DFT results

Compound & Symmetry & Case & Theory & Remark & Result & measured \\
\hline
triclinic Rb2AgPS4 & #2 & - & HSE06 & - & computed minimum vertical band gap 3.475 eV & band gap 2.6 eV (298 K, diffuse reflectance) \\
BaRhTeO6 & - & (11-20) film, about 8 Å thick (on the ordered crystal's own axes), with Se for the outermost O & HSE06 & - & workfunction 5.58 eV & - \\
BiAsSe3 & - & sheet & HISS+SOC & doubtful & VBM depth below vacuum 6.16 eV & - \\
tetragonal Pd6CuAs & #139 & (100) surface plane, 10.1 Å film & PBEsol & - & density of states within about 0.2 eV of the Fermi energy 0.751 states/eV per atom & - \\
orthorhombic Ta6Mo2W3Co & #71 & - & r2SCAN+rVV10 & - & formation enthalpy -0.10 eV per atom & - \\
orthorhombic Hg4ZnSe4Te & #44 & (010) surface plane, 8.7 Å film & r²SCAN & - & surface energy per unit area 0.20 J/m^2 & - \\
SrNi2P2 & I4/mmm & (100) surface, 15.6 Å film & HISS & - & workfunction 4.12 eV & - \\
Mn5Si3-type Zr5Si3 & - & Ag at the Zr position (8-fold site), 1 in 20 & AM05 & - & density of states within about 0.4 eV of the Fermi energy 0.581 states/eV per atom & - \\
tetragonal CoRh4 & #87 & - & PBEsol & - & density of states within about 0.4 eV of the Fermi energy 1.407 states/eV per atom; spin polarisation of the electronic states near the Fermi level -2.08 %; maximum site-projected spin moment 1.575 μB & - \\
rhombohedral HgMgSeTe & #160 & - & MS2 & - & computed max. energy gap near E_F 0.212 eV; computed energy gap between occupied and unoccupied states 0.212 eV & - \\
TiRh3 & P63/mmc & - & r²SCAN & - & density of states within about 0.4 eV of the Fermi energy 0.811 states/eV per atom & - \\
orthorhombic Cs2MnSnTe4 & #70 & (001) surface plane, 19.0 Å film & r²SCAN & - & total magnetic moment per atom 0.62 Bohr magnetons per atom & - \\
BaPt4B4 & I4/m & - & HISS & - & density of states within about 0.2 eV of the Fermi energy 0.156 states/eV per atom & - \\
PdSnSe4 & C2/m & - & rVV10 & - & volume per atom 24.3 Å3/atom & - \\
rhombohedral In4GaTe3Se2 & #166 & - & HISS & doubtful & density of states within about 0.2 eV of the Fermi energy 0.385 states/eV per atom & - \\
tetragonal Ti3Ir2Pd & #123 & neutral Ti-on-Pd antisite, 24-atom cell & SOGGA11 & - & density of states within about 0.4 eV of the Fermi energy 1.137 states/eV per atom & - \\